DFT results

Task: estimate the r2SCAN result for a (0001) slab of Ti$_2$Mo$_2$Au$_6$N$_3$ (titanium molybdenum gold nitride) [R$\bar{3}$m, no. 166].
Answer: work function 5.08 eV

Q: What does r²SCAN+rVV10 give for Sr$_2$CuZn intermetallic [P6$_3$/mmc, no. 194]?
A: The mean surface energy of the equilibrium shape is 0.56 J/m², the share of the equilibrium shape on its main form of face is 30 %, the flatness of the equilibrium shape is 1.95, the elongation of the equilibrium shape is 1, the sphericity of the equilibrium shape is 0.88 and the formation energy of a 5 nm particle is 0.027 eV per atom.

As measured, Hf0.5Ti0.5O2 (columbite-type (alpha-PbO2), disordered cations, Pbcn) has a bulk modulus of 147 GPa (ceramic, 300 K, high-pressure x-ray diffraction).
Task: estimate the r2SCAN result for ordered Hf$_{0.5}$Ti$_{0.5}$O$_2$ [P2/c, no. 13].
Answer: bulk modulus 200 GPa

Q: What does LDA give for Zr2GeAsSeS [P-4m2]?
A: The calculated band gap is 0.00 eV.

Experimentally, Cu3Sn (orthorhombic Cu3Ti type, Pmmn) has a density of 8.9 g/cm³.
Q: What does r2SCAN give for epsilon-Cu$_3$Sn [Cmcm, no. 63]?
A: The density is 9.15 g/cm³, the energy above competing phases is 31 meV/atom, the cohesive energy is 3.71 eV/atom and the states at Fermi level is 0.26 per eV per atom.

Task: estimate the r2SCAN result for LiNiSn [P-62m].
Answer: volume 15.6 Å³ per atom

Task: estimate the r2SCAN result for a neutral C vacancy in W$_3$ReC$_4$ (tungsten rhenium carbide) [P$\bar{6}$m2, no. 187].
Answer: change of the net moment by a vacancy 0.00 μB

Task: estimate the r2SCAN result for Zr$_2$GaBi$_2$Sb (zirconium gallium bismuth antimonide) [P$\bar{4}$m2, no. 115].
Answer: volume 23.7 Å³ per atom

Q: What does r²SCAN+U give for Lu$_2$Bi$_2$Te$_2$O$_9$Cl$_2$ [P1, no. 1]?
A: The energy of formation is -2.08 eV per atom.

Q: What does r²SCAN+rVV10 give for GeTeS [P2$_1$/c, no. 14]?
A: The energy of formation is -0.18 eV per atom.

Task: estimate the band alignment (HSE06, as a correction to r²SCAN+rVV10) result for a (100) slab of Pb$_3$Ti$_2$O$_7$ (lead titanium oxide) [Cmc2$_1$, no. 36] (against: water).
Answer: margin for making hydrogen at pH 7 by HSE06 2.36 eV, margin for making oxygen at pH 7 by HSE06 -0.16 eV and limiting margin for splitting neutral water by HSE06 at the most stable face -0.16 eV

Q: What does the study of doping limits (r²SCAN, against HSE06's band edges) give for MgCd2ZnS4 [I-42m]?
A: The p-type doping limit above the valence-band top is 0.13 eV and the n-type doping limit below the conduction-band bottom is -0.37 eV.

Q: What does HSEsol give for ZnAl$_2$P$_2$S [Cmc2$_1$, no. 36]?
A: The calculated least direct gap is 2.41 eV, the density is 2.96 g/cm³ and the energy above competing phases is 36 meV/atom.

Q: What does r2SCAN give for LuCoSi (lutetium cobalt silicide) [Pnma, no. 62]?
A: The shear modulus is 77 GPa and the Young's modulus is 191 GPa.

Q: What does r2SCAN give for In$_{17}$NbMo$_2$TcO$_{36}$ [P1, no. 1] (remark: the magnetic order is undecided)?
A: The largest atomic moment is 1.69 μB, the magnetisation is 0.05 T and the lead of parallel spins over the best other order is 0.0 meV per magnetic atom.

Q: What does r2SCAN give for MgPdWO6 [P312]?
A: The electronic permittivity by r2SCAN is 6.12.

In the lab, B2O3 (phase not stated) shows a mean surface energy of 0.096 J/m² (solid).
Task: estimate the r2SCAN result for a (310) slab of β-diboron trioxide.
Answer: surface energy 0.82 J/m²

Task: estimate the r²SCAN+rVV10 result for a (201) slab of K$_{16}$Hg$_5$Te$_8$ (potassium mercury telluride) [P4/mmm, no. 123] (remark: may be polar).
Answer: surface energy 0.32 J/m²

Task: estimate the r²SCANh result for LaSmO$_3$ (lanthanum samarium oxide) [P$\bar{3}$m1, no. 164].
Answer: energy of formation -3.72 eV per atom

Q: What does HSE06 give for GaTi$_2$Nb$_3$O$_{13}$ (gallium titanium niobium oxide) [P2/m, no. 10]?
A: The calculated band gap is 3.61 eV.

Q: What does HSE06 give for Mg$_2$InSbTe$_2$ [Cmc2$_1$, no. 36]?
A: The net moment is 0.00 μB per atom.

Q: What does r2SCAN give for the (010) surface of YRu2B2 [Fddd]?
A: The work function is 4.10 eV.

Task: estimate the HSE06 result for TbEr$_3$Br$_6$ (terbium erbium bromide) [P2/m, no. 10] (remark: 4f levels left out).
Answer: calculated least direct gap 1.28 eV

Task: estimate the r2SCAN result for L12 PdCu3 [Pm-3m].
Answer: energy of formation -0.10 eV per atom

Task: estimate the r²SCAN+rVV10 result for ordered HgTe$_{0.5}$Se$_{0.5}$ [R3m, no. 160].
Answer: elongation of the equilibrium shape 1.09, flatness of the equilibrium shape 1, share of the equilibrium shape on its main form of face 51 %, mean surface energy of the equilibrium shape 0.26 J/m², formation energy of a 5 nm particle -0.112 eV per atom and sphericity of the equilibrium shape 0.92

Q: What does the study of a defect (r²SCAN, against HSE06's band edges, with one trapped carrier's self-interaction removed) give for Cs replacing Ba in baria [P6$_3$/mmc, no. 194]?
A: The defect's formation energy in mid-gap, under the growth that favours it is -0.33 eV.

Task: estimate the HSE06 result for pyrite-type cobalt phosphosulphide.
Answer: calculated least direct gap 2.46 eV

Q: What does HSE06 give for ZnBeS$_2$ (zinc beryllium sulfide) [Pmn2$_1$, no. 31]?
A: The calculated least direct gap is 4.50 eV.

Q: What does the study of adsorption in HSE06+D4 (starting from r²SCAN+rVV10's structures) give for the (102) surface of CdIn2SiP4 [I-42m] (slab: large)?
A: The adsorption energy of H by HSE06+D4 is -0.15 eV.

Q: What does HSE06 give for MgCdZn2Se4 [I-4]?
A: The calculated least direct gap is 2.42 eV and the calculated band gap with spin-orbit coupling is 2.28 eV.

Task: estimate the r2SCAN result for Pd$_3$As$_4$P$_2$ [Pca2$_1$, no. 29].
Answer: volume 18.0 Å³ per atom

Q: What does r2SCAN give for TaNi$_2$Ir intermetallic [I4/mmm, no. 139]?
A: The energy of formation is -0.42 eV per atom.